Computed values

When Ta₃VPt₄ [Fmm2] is calculated with MS0 (remark: doubtful: it includes the strain energy of another functional's geometry), the ΔE_mix vs. Pmma VPt and Pmma TaPt is -41.40 meV atom⁻¹.
We ran r²SCAN+rVV10 on Bi2OS2 [C2/m] and found that its calculated bandgap energy is 1.67 eV. As measured, Bi2OS2 (tetragonal layered, CeOBiS2 type, P4/nmm) has a band gap of 0.99 eV (powder, diffuse reflectance).
We ran PET-OMat-S (machine-learned potential) on GdGa₂ [P6/mmm] and found that its formation energy per atom is -0.66 eV/atom. In the lab, it shows a formation enthalpy of -218.4 kJ/mol (high-temperature direct synthesis calorimetry).
We ran HSE12 on a sheet of SbSe2 [C2/m] (1 layer) and found that its ionization potential (IP) is 5.61 eV.